{"formula": "orthorhombic Nd₃Fe₃Ge₇", "sg": "Amm2, No. 38", "xc": "PBE", "unit cell dimension a [Å]": 4.345, "length of lattice vector b [Å]": 4.327, "c [Å]": 26.28}
{"formula": "rhombohedral ZrTi₂MoN₄", "sg": "R3m, No. 160", "case": "(0001) biaxial strain, ε = -1.5%", "xc": "r2SCAN", "unit cell dimension a [Å]": 3.029, "c [Å]": 30.61, "ρ_calc [g/cc]": 6.943, "avg. NN distance rNN [Å]": 2.139, "distance from zirconium to the closest atom in its first coordination shell [Å]": 2.233, "longest Zr–X distance (X = first-shell neighbor) [Å]": 2.240}
{"formula": "orthorhombic Au₂ZnSiSe₄", "sg": "Pmn2₁, No. 31", "xc": "r2SCAN", "unit cell dimension a [Å]": 7.808, "length of lattice vector b [Å]": 7.446, "c [Å]": 6.725, "ρ_calc [g/cc]": 6.823, "avg. NN distance rNN [Å]": 2.361, "distance from zinc to the closest atom in its first coordination shell [Å]": 2.430}
{"formula": "monoclinic TaNbI₆Br₂", "sg": "C2, No. 5", "xc": "HSE06+D3", "unit cell dimension a [Å]": 13.41, "length of lattice vector b [Å]": 7.522, "c [Å]": 9.448, "ρ_calc [g/cc]": 5.506, "avg. NN distance rNN [Å]": 2.671, "angle between the a and c axes of the conventional cell [deg]": 130.9}
{"formula": "tetragonal Ni₄Cu₃", "sg": "I4/mmm, No. 139", "case": "(001) biaxial strain, ε = +0.75%", "xc": "r2SCAN", "unit cell dimension a [Å]": 2.501, "c [Å]": 24.49, "ρ_calc [g/cc]": 9.226, "avg. NN distance rNN [Å]": 2.455, "distance from copper to the closest atom in its first coordination shell [Å]": 2.501, "longest Cu–X distance (X = first-shell neighbor) [Å]": 2.532}
{"formula": "keatite (silicon dioxide)", "sg": "P4₃2₁2, No. 96", "case": "uniaxial [001] strain of +0.75%", "xc": "PBEsol", "unit cell dimension a [Å]": 7.523, "c [Å]": 9.162, "ρ_calc [g/cc]": 2.309, "avg. NN distance rNN [Å]": 1.616, "distance from oxygen to the closest atom in its first coordination shell [Å]": 1.612, "longest O–X distance (X = first-shell neighbor) [Å]": 1.624, "experimental value": "unstrained SiO2 (P43212): a = 7.446, c = 8.584 Å (293 K, diffraction); unstrained SiO2 (phase not stated): density 2.6 g/cm³ (not fused silica)"}
{"formula": "Cd2InSbO6", "sg": "R3", "case": "+2.25% uniaxial strain along [0001]", "xc": "HSE06", "unit cell dimension a [Å]": 5.515, "c [Å]": 14.48, "ρ_calc [g/cc]": 7.282, "avg. NN distance rNN [Å]": 2.056, "distance from antimony to the closest atom in its first coordination shell [Å]": 1.985, "longest Sb–X distance (X = first-shell neighbor) [Å]": 2.015, "experimental value": "unstrained Cd2InSbO6 (rhombohedral Mg3TeO6 type, R-3): density 7.01 g/cm³ (X-ray density)"}
{"formula": "MnCo2Ga3", "sg": "P4/mmm", "case": "at 8 GPa", "xc": "PBEsol", "unit cell dimension a [Å]": 2.747, "c [Å]": 9.066, "ρ_calc [g/cc]": 9.271, "avg. NN distance rNN [Å]": 2.444, "distance from gallium to the closest atom in its first coordination shell [Å]": 2.425, "longest Ga–X distance (X = first-shell neighbor) [Å]": 2.915}
{"formula": "orthorhombic niobium(V) oxide", "sg": "Pmma, No. 51", "case": "(001) biaxial strain, ε = -2%", "xc": "r2SCAN", "unit cell dimension a [Å]": 7.218, "length of lattice vector b [Å]": 3.761, "c [Å]": 6.261, "ρ_calc [g/cc]": 5.193, "avg. NN distance rNN [Å]": 1.909, "distance from oxygen to the closest atom in its first coordination shell [Å]": 1.881, "experimental value": "unstrained Nb2O5 (phase not stated): density 4.6 g/cm³ (given as specific gravity)"}
{"formula": "TiSnPtSe6", "sg": "P312", "case": "at 4 GPa", "xc": "r2SCAN+rVV10", "unit cell dimension a [Å]": 6.329, "c [Å]": 5.686, "ρ_calc [g/cc]": 7.034, "avg. NN distance rNN [Å]": 2.540, "distance from titanium to the closest atom in its first coordination shell [Å]": 2.561, "longest Ti–X distance (X = first-shell neighbor) [Å]": 2.561}
{"formula": "α-stannous oxide", "sg": "P4/nmm, No. 129", "xc": "r2SCAN+D3(BJ)", "unit cell dimension a [Å]": 3.795, "c [Å]": 4.786, "ρ_calc [g/cc]": 6.489, "avg. NN distance rNN [Å]": 2.217, "distance from oxygen to the closest atom in its first coordination shell [Å]": 2.217, "longest O–X distance (X = first-shell neighbor) [Å]": 2.217, "experimental value": "a = 3.793 Å (litharge type (B10)), density 6.25 g/cm³ (tetragonal, PbO (red) type)"}
{"formula": "WAs", "sg": "Pnma", "case": "+1% biaxial strain in the (001) plane", "xc": "r2SCAN", "unit cell dimension a [Å]": 6.169, "length of lattice vector b [Å]": 3.429, "c [Å]": 6.243, "ρ_calc [g/cc]": 13.01, "avg. NN distance rNN [Å]": 2.557, "distance from tungsten to the closest atom in its first coordination shell [Å]": 2.557}
{"formula": "trigonal TaNb₆WC₄", "sg": "P3m1, No. 156", "case": "(0001) biaxial strain, ε = -1%", "xc": "r2SCAN", "unit cell dimension a [Å]": 3.090, "c [Å]": 19.82, "ρ_calc [g/cc]": 9.831, "avg. NN distance rNN [Å]": 2.173, "distance from tungsten to the closest atom in its first coordination shell [Å]": 2.126, "longest W–X distance (X = first-shell neighbor) [Å]": 2.126}
{"formula": "orthorhombic YScTi₂V₂Ir₄", "sg": "C222, No. 21", "case": "(001) biaxial strain, ε = -4.5%", "xc": "r2SCAN", "unit cell dimension a [Å]": 5.653, "length of lattice vector b [Å]": 9.874, "c [Å]": 6.261, "ρ_calc [g/cc]": 10.46, "avg. NN distance rNN [Å]": 2.567, "distance from vanadium to the closest atom in its first coordination shell [Å]": 2.433}
{"formula": "trigonal InGeTe₃", "sg": "P3̄1m, No. 162", "xc": "r2SCAN+rVV10", "unit cell dimension a [Å]": 7.150, "c [Å]": 7.224, "ρ_calc [g/cc]": 5.921, "avg. NN distance rNN [Å]": 2.632, "distance from tellurium to the closest atom in its first coordination shell [Å]": 2.578, "longest Te–X distance (X = first-shell neighbor) [Å]": 2.578}
{"formula": "monoclinic PdNb₂S₆", "sg": "C2/m, No. 12", "case": "(010) biaxial strain, ε = -1.2%", "xc": "r2SCAN+D3(BJ)", "unit cell dimension a [Å]": 11.66, "length of lattice vector b [Å]": 3.286, "c [Å]": 9.819, "ρ_calc [g/cc]": 4.740, "avg. NN distance rNN [Å]": 2.393, "distance from palladium to the closest atom in its first coordination shell [Å]": 2.319}
{"formula": "rhombohedral Cr₂GaN", "sg": "R3m, No. 160", "case": "spin-unpolarized", "xc": "PBEsol", "unit cell dimension a [Å]": 2.827, "c [Å]": 18.60, "ρ_calc [g/cc]": 7.265, "avg. NN distance rNN [Å]": 2.102, "experimental value": "Cr2GaN (hexagonal, P63/mmc): density 6.82 g/cm³ (calculated from lattice parameters)"}
{"formula": "Ag2SiSeTe2", "sg": "Cmc21", "case": "+1.6% biaxial strain in the (100) plane", "xc": "r2SCAN", "unit cell dimension a [Å]": 12.89, "length of lattice vector b [Å]": 7.625, "c [Å]": 7.017, "ρ_calc [g/cc]": 5.566, "avg. NN distance rNN [Å]": 2.521, "distance from silicon to the closest atom in its first coordination shell [Å]": 2.366}
{"formula": "tetragonal CeCoSb₂", "sg": "P4/nmm, No. 129", "case": "(110) biaxial strain, ε = -0.8%", "xc": "PBEsol", "unit cell dimension a [Å]": 4.306, "c [Å]": 9.286, "ρ_calc [g/cc]": 8.535, "avg. NN distance rNN [Å]": 2.792, "distance from cobalt to the closest atom in its first coordination shell [Å]": 2.545, "longest Co–X distance (X = first-shell neighbor) [Å]": 2.545}
{"formula": "Eu3SnZnTe5", "sg": "R3m", "case": "-1.5% biaxial strain in the (0001) plane", "xc": "PBEsol", "unit cell dimension a [Å]": 4.333, "c [Å]": 55.34, "ρ_calc [g/cc]": 7.075, "avg. NN distance rNN [Å]": 3.081, "distance from zinc to the closest atom in its first coordination shell [Å]": 2.920, "longest Zn–X distance (X = first-shell neighbor) [Å]": 2.923}
{"formula": "Na2AlH5", "sg": "P4/mmm", "case": "+1.2% biaxial strain in the (110) plane", "xc": "HSE06", "unit cell dimension a [Å]": 5.353, "c [Å]": 3.435, "ρ_calc [g/cc]": 1.316, "avg. NN distance rNN [Å]": 1.932, "distance from hydrogen to the closest atom in its first coordination shell [Å]": 1.718, "longest H–X distance (X = first-shell neighbor) [Å]": 1.736}
{"formula": "rhombohedral W₂S₃Se", "sg": "R3m, No. 160", "case": "(0001) biaxial strain, ε = -3.6%", "xc": "r2SCAN+D3(BJ)", "unit cell dimension a [Å]": 3.085, "c [Å]": 76.84, "ρ_calc [g/cc]": 8.538, "avg. NN distance rNN [Å]": 2.404, "distance from selenium to the closest atom in its first coordination shell [Å]": 2.499, "longest Se–X distance (X = first-shell neighbor) [Å]": 2.500}
{"formula": "hexagonal CsTaCl₃", "sg": "P6₃/mmc, No. 194", "xc": "r2SCAN", "unit cell dimension a [Å]": 7.785, "c [Å]": 5.275, "ρ_calc [g/cc]": 5.040, "avg. NN distance rNN [Å]": 2.762}
{"formula": "monoclinic KInP₂S₇", "sg": "C2, No. 5", "case": "P = 1 GPa", "xc": "r2SCAN", "unit cell dimension a [Å]": 8.729, "length of lattice vector b [Å]": 9.978, "c [Å]": 6.230, "ρ_calc [g/cc]": 2.721, "avg. NN distance rNN [Å]": 2.201, "distance from potassium to the closest atom in its first coordination shell [Å]": 3.351, "experimental value": "KInP2S7 (C2): a = 8.751, b = 9.969, c = 6.315 Å (X-ray diffraction on a twinned crystal, on the paper's own axes); KInP2S7 (phase not stated) at ambient pressure: density 2.686 g/cm³ (single crystal, calculated from X-ray cell)"}
{"formula": "rhombohedral RbCeS₂", "sg": "R3̄m, No. 166", "xc": "PBEsol", "unit cell dimension a [Å]": 4.163, "c [Å]": 22.68, "ρ_calc [g/cc]": 4.240, "avg. NN distance rNN [Å]": 2.951, "distance from sulfur to the closest atom in its first coordination shell [Å]": 2.829, "longest S–X distance (X = first-shell neighbor) [Å]": 2.829, "experimental value": "a = 4.249, c = 22.843 Å (powder diffraction)"}
{"formula": "monoclinic VReSe₄", "sg": "Cm, No. 8", "case": "P = 6 GPa", "xc": "r2SCAN+D3(BJ)", "unit cell dimension a [Å]": 12.22, "length of lattice vector b [Å]": 3.200, "c [Å]": 5.744, "ρ_calc [g/cc]": 8.386, "avg. NN distance rNN [Å]": 2.457, "distance from selenium to the closest atom in its first coordination shell [Å]": 2.416}
{"formula": "Cu2CdSiSSe3", "sg": "Cm", "xc": "r2SCAN", "unit cell dimension a [Å]": 8.000, "length of lattice vector b [Å]": 8.027, "c [Å]": 6.658, "ρ_calc [g/cc]": 5.172, "avg. NN distance rNN [Å]": 2.293, "angle between the a and c axes of the conventional cell [deg]": 126.3}
{"formula": "monoclinic Ga₄AlSb₅", "sg": "Cm, No. 8", "case": "uniaxial [0001] strain of +0.75%", "xc": "r2SCAN", "unit cell dimension a [Å]": 7.520, "length of lattice vector b [Å]": 4.341, "c [Å]": 18.02, "ρ_calc [g/cc]": 5.213, "avg. NN distance rNN [Å]": 2.662, "distance from gallium to the closest atom in its first coordination shell [Å]": 2.661}
{"formula": "monoclinic calcium peroxide", "sg": "C2/c, No. 15", "xc": "HSE06", "unit cell dimension a [Å]": 7.118, "length of lattice vector b [Å]": 3.574, "c [Å]": 6.697, "ρ_calc [g/cc]": 3.200, "avg. NN distance rNN [Å]": 1.783, "angle between the a and c axes of the conventional cell [deg]": 118.6, "experimental value": "CaO2 (I4/mmm): density 3.23 g/cm³"}
{"formula": "C48H20Cl4", "sg": "P-1", "case": "at 2 GPa", "xc": "rVV10", "unit cell dimension a [Å]": 3.691, "length of lattice vector b [Å]": 13.74, "c [Å]": 14.53, "ρ_calc [g/cc]": 1.830, "avg. NN distance rNN [Å]": 1.247, "distance from hydrogen to the closest atom in its first coordination shell [Å]": 1.077, "experimental value": "C48H20Cl4 (P-1): a = 4.074, b = 14.151, c = 14.771 Å (single crystal, 200 K, single-crystal X-ray diffraction, on the paper's own axes)"}
{"formula": "Ru6CuRhAl16", "sg": "C2/m", "case": "+3% biaxial strain in the (001) plane", "xc": "r2SCAN", "unit cell dimension a [Å]": 10.20, "length of lattice vector b [Å]": 8.661, "c [Å]": 8.802, "ρ_calc [g/cc]": 5.861, "avg. NN distance rNN [Å]": 2.578, "distance from copper to the closest atom in its first coordination shell [Å]": 2.578}
{"formula": "tetragonal CaPdRuGe₂", "sg": "I4̄m2, No. 119", "xc": "PBEsol", "unit cell dimension a [Å]": 4.128, "c [Å]": 10.47, "ρ_calc [g/cc]": 7.316, "avg. NN distance rNN [Å]": 2.599}